{"formula": "LiMgIrSn", "sg": "#216", "xc": "DFT-LDA", "enthalpy of formation [eV/atom]": -0.48}
{"formula": "Pd3SeS5", "sg": "P3m1", "xc": "r2SCAN meta-GGA", "remark": "doubtful: it includes the strain energy of another functional's geometry", "enthalpy of formation [eV/atom]": -0.25}
{"formula": "Ti2WNi", "sg": "#225", "case": "under uniaxial strain of +1.5% in the [001] direction", "xc": "DFT-LDA", "cell volume per atom [Å³ per atom]": 13.9}
{"formula": "AgAlSe2", "sg": "P3m1", "case": "-1.5% uniaxial strain along [1-100]", "xc": "r2SCAN meta-GGA", "strain energy Es [meV/atom]": 1.319, "uniaxial stress (+ tensile, − compressive) [GPa]": -1.357}
{"formula": "MgAuIn", "sg": "#216", "xc": "HSE06 hybrid DFT", "enthalpy of formation [eV/atom]": -0.42}
{"formula": "B5P2As2Sb", "sg": "#160", "xc": "DFT-LDA", "cell volume per atom [Å³ per atom]": 13.3}
{"formula": "LuLaO2", "sg": "R-3m", "xc": "DFT (PBEsol)", "remark": "doubtful", "mean Fermi velocity ⟨vF⟩ [10⁵ m/s]": 4.670}
{"formula": "Ru3TiAl2", "sg": "#164", "xc": "AM05", "cell volume per atom [Å³ per atom]": 13.5}
{"formula": "beta-plumbous oxide", "sg": "#57", "xc": "r2SCAN+rVV10", "maximum first-shell bond length around oxygen [angstrom]": 2.464}
{"formula": "Ta3Se", "sg": "#223", "xc": "MS-PBEl", "density of states within about 0.2 eV of the Fermi energy [states/eV per atom]": 0.503}
{"formula": "delafossite PdCoO2", "case": "sheared by +3.6% between the [11-20] and [1-100] axes", "measured": "unstrained PdCoO2 (delafossite, R-3m): band gap = 0 eV (metallic, no gap)", "xc": "DFT-LDA", "theoretical VBM–CBM gap [eV]": 0.00}
{"formula": "Cs2SbOF5", "sg": "#107", "xc": "DFT (PBEsol)", "remark": "without LO-TO splitting", "maximum zone-center phonon frequency (no LO-TO splitting) [1/cm]": 769}
{"formula": "SiSn", "sg": "#186", "case": "(0001) biaxial strain, ε∥ = +2%, ε⊥ = 0", "xc": "r2SCAN meta-GGA", "strain energy Es [meV/atom]": 10.52, "mean in-plane stress (negative in compression) [GPa]": 2.956}
{"formula": "MgPb2SSe2", "sg": "#156", "xc": "WC", "theoretical minimum direct band gap [eV]": 0.726}
{"formula": "Cd4S2SeTe", "sg": "R3m", "xc": "Stillinger-Weber (force field)", "remark": "without LO-TO splitting", "maximum zone-center phonon frequency (no LO-TO splitting) [1/cm]": 361}
{"formula": "Cd4STe3", "sg": "C2/m", "xc": "PET-OMat-S (machine-learned potential)", "cell volume per atom [Å³ per atom]": 27.0}